First-principles data

compound & space group & case & theory & volume [Å³ per atom] & lab value \\
\hline
B20 MnSi & - & - & MACE-MPA-0 (machine-learned potential) & 11.8 & volume 11.82 Å³/atom (diffraction) \\
V$_5$B$_2$Si T2 phase & - & -1% [110] uniaxial strain & PET-OMAD-S (machine-learned potential) & 10.9 & unstrained V5B2Si (I4/mcm): volume 11.38 Å³/atom (diffraction) \\
Sc$_2$BN$_3$ & C2/m, #12 & - & PET-OMat-S (machine-learned potential) & 10.6 & - \\
Al4Se3S & P3m1 & -1% biaxial strain in the (0001) plane & PBEsol+D3 & 23.2 & - \\